Calculated properties

MnP-type iron monophosphide (space group Pnma) / PET-OMat-S (machine-learned potential) / V/N 11 Å3/atom; vs lab value: volume = 11.80 Å³/atom (diffraction)
AsGa4P2Sb (space group P-42m) / HSE / computed E_g^dir 0.798 eV
CeCo2GeSn (space group I4mm) / PET-OMat-S (machine-learned potential) / elastic stiffness constant C44 54.16 GPa
Cu7Ni (space group Fm-3m), +2% biaxial strain in the (001) plane, other dimensions held / PET-OMat-S (machine-learned potential) / strain energy 8.839 meV atom⁻¹ / average of the two in-plane principal stresses (tension taken as positive) 5.762 GPa
PtSSe, sheet / GGA-PBE / computed energy band gap 1.5 eV
Co2Ge3Pt2Si (space group Pm) / LDA / electronic DOS in a window of about ±0.2 eV centered on the Fermi energy 0.223 states/eV per atom
silica (space group P4_12_12), at 5 GPa / Vashishta (force field) / V/N 11 Å3/atom; vs lab value: SiO2 (P41212) at ambient pressure: volume = 14.35 Å³/atom (diffraction)
GeSeSnTe (space group P4mm), +3% uniaxial strain along [100] / r²SCAN / computed energy band gap 0.0 eV
Cl2MgP2Ti2 (space group Cm) / GGA-PBEsol / V/N 19 Å3/atom
BGa3N8Y4 (space group Pm) / GGA-PBE / CBM effective mass 0.28 m_0
Fe3Li4NiO8 (space group R-3m), -2.4% biaxial strain in the (0001) plane / GGA-PBEsol (remark: doubtful) / magnetic moment 0.3 μB per atom
GeSiSn2 (space group P-4m2), at 4.5 GPa / GGA-PBE / computed energy band gap 0.2 eV